{"compound": "C4H6N2Te2Ge", "space_group": "Pmmn, orthorhombic", "system": "external pressure of 4 GPa", "method": "r2SCAN+D3(BJ)", "volume [Å³/atom]": 12.7}
{"compound": "LuGe3", "space_group": "Cmcm, orthorhombic", "method": "PET-MAD-S 1.6 (machine-learned potential)", "volume [Å³/atom]": 19.6}
{"compound": "W2RuCo", "space_group": "P4/mmm", "method": "LDA", "volume [Å³/atom]": 13.4}
{"compound": "Sc5SnS4", "space_group": "I4/m, tetragonal", "method": "r2SCAN", "volume [Å³/atom]": 19.4}
{"compound": "C26H16O2", "space_group": "P2_1/c, monoclinic", "system": "external pressure of 1.5 GPa", "method": "r2SCAN+D4", "volume [Å³/atom]": 8.7, "experimental value": "C26H16O2 (P21/c) at ambient pressure: volume = 10.26 Å³/atom (296 K, diffraction)"}
{"compound": "SrLaAu4Sn4", "space_group": "P4mm, tetragonal", "method": "r2SCAN", "volume [Å³/atom]": 24.9}
{"compound": "Mg2Pb2S3Se", "space_group": "Cmm2, orthorhombic", "method": "LDA", "volume [Å³/atom]": 28.0}
{"compound": "C12H12Br2Cl2AgN2", "space_group": "P-1, triclinic", "method": "HSE06+D3(BJ)", "volume [Å³/atom]": 12.3}
{"compound": "TaMoN", "space_group": "P4/nmm, tetragonal", "system": "+2% axial strain in the [001] direction", "method": "rSCAN", "volume [Å³/atom]": 12.5, "experimental value": "unstrained TaMoN (P4/nmm): volume = 12.34 Å³/atom (diffraction)"}
{"compound": "Mg2Hg2ZnTe5", "space_group": "R3m, rhombohedral", "system": "ordered, space group R3m, 0% unlike pairs", "method": "r2SCAN", "volume [Å³/atom]": 33.4}
{"compound": "Mg6SnO8", "space_group": "Fm-3m, cubic", "method": "vdW-DF-cx", "volume [Å³/atom]": 10.8}
{"compound": "HfZr", "space_group": "P-6m2, hexagonal", "system": "+2% equibiaxial strain in (0001)", "method": "LDA", "volume [Å³/atom]": 21.8}
{"compound": "Al4Zr2C5", "space_group": "R-3m, rhombohedral", "method": "SevenNet-0 (machine-learned potential)", "volume [Å³/atom]": 12.2, "experimental value": "Al4Zr2C5 (R3m): volume = 11.86 Å³/atom (diffraction)"}
{"compound": "Pt3Pd7", "space_group": "Amm2, orthorhombic", "method": "PET-OMat-S (machine-learned potential)", "volume [Å³/atom]": 15.3}
{"compound": "Pd2Pt2Al", "space_group": "I4/mmm, tetragonal", "system": "+1% axial strain in the [100] direction", "method": "EAM (force field)", "volume [Å³/atom]": 15.2}
{"compound": "Ta5W4Mo", "space_group": "P4/mmm, tetragonal", "system": "-1.5% axial strain in the [110] direction", "method": "EAM (force field)", "volume [Å³/atom]": 16.7}